{"formula": "Li2O", "sg": "Fm-3m", "case": "+0.8% biaxial strain in the (110) plane", "xc": "HSE06 hybrid DFT", "calculated bandgap energy [eV]": 6.60, "observed": "unstrained Li2O (Fm-3m): optical gap 6.6 eV (optical absorption)"}
{"formula": "OsFrF6", "sg": "R-3m, #166", "case": "(10-10) biaxial strain, ε = +2%", "xc": "r2SCANh", "calculated bandgap energy [eV]": 3.33}